PbTiZn2O6 (R3) by r2SCAN -> calculated minimum direct energy gap 2.136 eV
Ti6GaSb (Pm-3) by r2SCAN -> cell volume per atom 17 A^3/atom
InNiTi (P-62m) by r2SCAN -> enthalpy of formation -0.3 eV atom⁻¹
TiSe (P-6m2) by LDA -> cell volume per atom 16 A^3/atom; vs expt.: TiSe (P63/mmc): volume = 17.06 Å³/atom (diffraction)